Computed values

DFT (LDA) predicts that tetragonal Mn$_{3}$PtAs (space group P$\bar{4}$m2, no. 115) has an enthalpy of formation of 0.47 eV atom⁻¹.
SevenNet-0 (machine-learned potential) predicts that La2Al2O2Se3S (space group Pmc21) has an enthalpy of formation of -2.12 eV atom⁻¹.
DFT (r2SCAN) predicts that trigonal KMgAsCl$_{6}$ (space group P312, no. 149) has an enthalpy of formation of -1.57 eV atom⁻¹.
DFT (LDA) gives tetragonal TaWRu$_{4}$Rh$_{2}$ (space group P4/mmm, no. 123) an enthalpy of formation of -0.23 eV atom⁻¹.
LAK gives 2H-AuAlO$_{2}$ an enthalpy of formation of -2.14 eV atom⁻¹.
DFT (r2SCAN) predicts that orthorhombic Sc$_{3}$VN$_{4}$ (space group Cmmm, no. 65) has an enthalpy of formation of -1.93 eV atom⁻¹.
DFT (PBEsol) predicts that tetragonal TiRh$_{2}$NiB (space group P4/mmm, no. 123) has an enthalpy of formation of -0.42 eV atom⁻¹.
PET-MAD-S 1.6 (machine-learned potential) gives orthorhombic ordered FrCs$_{0.5}$Rb$_{0.5}$PtH$_{2}$ (space group Amm2, no. 38) an enthalpy of formation of -0.35 eV atom⁻¹.
hybrid DFT (HSE06) gives rhombohedral Hg$_{3}$BeSe$_{2}$Te$_{2}$ (space group R3m, no. 160) an enthalpy of formation of -0.26 eV atom⁻¹.
MS-PBEl gives monoclinic BiSI (bismuth thioiodide) (space group C2/m, no. 12) (remark: doubtful: it includes the strain energy of another functional's geometry) an enthalpy of formation of -0.32 eV atom⁻¹. When BiSI (Pnma) is measured, the formation enthalpy is -120 kJ/mol, or -0.42 eV per atom (at 298 K, by electromotive force measurements).
PET-MAD-S 1.6 (machine-learned potential) predicts that rhombohedral KAuF$_{6}$ (potassium hexafluoroaurate(V)) (space group R$\bar{3}$m, no. 166) has an enthalpy of formation of -1.69 eV atom⁻¹.
SOGGA gives cubic CoPt$_{3}$Si$_{8}$ (space group Pm$\bar{3}$m, no. 221) an enthalpy of formation of -0.59 eV atom⁻¹.
DFT (r2SCAN) gives orthorhombic La$_{2}$ZrNbGe$_{2}$ (space group Immm, no. 71) an enthalpy of formation of -0.67 eV atom⁻¹.
DFT (PBEsol) gives tetragonal Hf$_{4}$NiAl (space group I422, no. 97) an enthalpy of formation of -0.26 eV atom⁻¹.
hybrid DFT (HSE06) predicts that Hg8Se3Te5 (space group P3m1) (remark: doubtful: it includes the strain energy of another functional's geometry) has an enthalpy of formation of -0.27 eV atom⁻¹.
DFT (PBEsol) gives GdTeF (space group P4/nmm) an enthalpy of formation of -2.59 eV atom⁻¹.
SevenNet-0 (machine-learned potential) gives orthorhombic Sn$_{6}$SSe$_{3}$Te$_{2}$ (space group Pmm2, no. 25) an enthalpy of formation of -0.39 eV atom⁻¹.
DFT (PBEsol) predicts that monoclinic ordered MgSiP$_{0.5}$Sb$_{1.5}$ (space group C2, no. 5) has an enthalpy of formation of -0.10 eV atom⁻¹.
rVV10 gives monoclinic ScSb$_{3}$Se$_{2}$Te$_{4}$ (space group Pm, no. 6) an enthalpy of formation of -0.48 eV atom⁻¹.
DFT (LDA) gives tetragonal CaScPt$_{2}$Al (space group I$\bar{4}$m2, no. 119) (remark: doubtful: it includes the strain energy of another functional's geometry) an enthalpy of formation of -1.00 eV atom⁻¹.
SevenNet-l3i5 (machine-learned potential) predicts that orthorhombic LuTaO$_{4}$ (lutetium orthotantalate) (space group Cmc2$_{1}$, no. 36) has an enthalpy of formation of -3.20 eV atom⁻¹.
DFT (r2SCAN) predicts that tetragonal CuAgZnGeS$_{4}$ (space group I$\bar{4}$, no. 82) has an enthalpy of formation of -0.52 eV atom⁻¹.
DFT (PBEsol) gives cubic Cu$_{8}$Se$_{3}$O (space group F$\bar{4}$3m, no. 216) an enthalpy of formation of 0.15 eV atom⁻¹.
hybrid DFT (HSE06) predicts that trigonal Cd$_{2}$B (space group P$\bar{3}$m1, no. 164) has an enthalpy of formation of 0.27 eV atom⁻¹.